YbCd4O(BO3)3 (Cm): calculated and measured properties

Volume
- calculated, DFT-r2SCAN: 11.77 Å³/atom
- lab: 11.80 Å³/atom (293 K, diffraction)